First-principles data

MoRh6Sn [P4/mmm], (001) plane strained biaxially by +2% by TPSS → density of states N(E) averaged over approximately EF ± 0.2 eV 0.654 states/eV per atom
TiNiCl6 [P-31m] by HSE06 → max. atomic spin moment ms 1.607 μ_B
TiCo2Sn [P4/mmm] by r2SCAN (remark: without LO-TO splitting) → ω_max(Γ) 310 cm⁻¹
NbCoNiAl [F-43m], -1% biaxial strain in the (001) plane by SevenNet-l3i5 (machine-learned potential) → volume per atom 13 Å3/atom
Co2Pt2Ni3 [R-3m], -3.6% uniaxial strain along [1-100] by PBEsol → density of states N(E) averaged over approximately EF ± 0.2 eV 1.256 states/eV per atom, spin polarisation near the Fermi level -72.56 %, max. atomic spin moment ms 1.811 μ_B, E(ε) − E(0) 17.69 meV atom⁻¹, longitudinal stress in uniaxial tension (+) or compression (−) -13.07 GPa
Rb4SnPb3Br12 [I4/m] by HSE06 → density 4.294 g cm⁻³, avg. NN distance rNN 3.103 angstrom, lattice constant a 11.49 angstrom, c lattice constant 11.95 angstrom, average Rb-site bond length (8 nearest neighbors) 3.836 angstrom
Ta7Pt6 [R-3m] by HSE12s → volume per atom 17 Å3/atom
YScO3 [Pnma], +0.5% uniaxial strain along [100] by PBEsol → computed band gap Eg 4.5 eV; vs expt.: YScO3 (amorphous): band gap = 6.0 eV (film)
LiCdPS4 [I-4] by DD-RSH-CAM → computed minimum direct energy gap 5.176 eV
Rh7Cd [Fm-3m], with the lattice vectors of Rh7In by v2-sregTM → computed band gap Eg 0.0 eV
Mg2Sc2S3Te2 [P-3m1] by vdW-DF3-opt1 (remark: doubtful: it includes the strain energy of another functional's geometry) → formation energy -1.3 eV/atom
MnPtNiSn [F-43m], at a pressure of 4 GPa by WC → density of states N(E) averaged over approximately EF ± 0.2 eV 0.595 states/eV per atom, mean Fermi speed 4.992 10⁵ m/s, spin polarisation near the Fermi level -27.10 %, max. atomic spin moment ms 3.501 μ_B
W3MoSi2 [Fmm2], -2% uniaxial deformation along [100] by BEEF-vdW → density of states N(E) averaged over approximately EF ± 0.2 eV 0.635 states/eV per atom, E(ε) − E(0) 6.190 meV atom⁻¹, longitudinal stress in uniaxial tension (+) or compression (−) -6.606 GPa
Ti4SnSiN2 [P-6m2] by BEEF-vdW → computed band gap Eg 0.0 eV
WPO4F [C2/c], (001) plane strained biaxially by +2% by PBEsol → volume per atom 14 Å3/atom
Y4Ag4Se3STe4 [Pm] by PET-MAD-S 1.6 (machine-learned potential) → formation energy -1.3 eV/atom
Rb2K2ZnBi2 [R-3m] by r2SCAN → elastic modulus C33 31.01 GPa, elastic modulus C44 2.97 GPa, isotropic Poisson ratio (VRH) 0.296, longitudinal sound velocity vl (polycrystalline) 2.278 km s⁻¹, polycrystalline transverse sound velocity 1.226 km s⁻¹, Debye characteristic temperature from elastic data 113.2 K
Y4CdAuZn2 [Pmm2] by vdW-DF3-opt1 → computed band gap Eg 0.0 eV
MgInCl5 [Immm] by MS2 → computed minimum direct energy gap 2.617 eV
NbRhCo4 [F-43m], all spins aligned parallel by PBEsol (remark: doubtful) → magnetization M 0.9 Bohr magnetons per atom
wadsleyite (Mg2SiO4), at a pressure of 20 GPa by CHGNet 0.3.0+D3(BJ) (machine-learned potential) → volume per atom 9 Å3/atom; vs expt.: Mg2SiO4 (Imma) at ambient pressure: volume = 9.63 Å³/atom (diffraction)
Sn2MgO3 [Pmn21] by r²SCAN+D3(BJ) → formation energy -1.7 eV/atom
Ga3AlNSb3 [R3m] by r2SCAN → volume per atom 25 Å3/atom
AuAg4 [I4/m] by BEEF-vdW → volume per atom 19 Å3/atom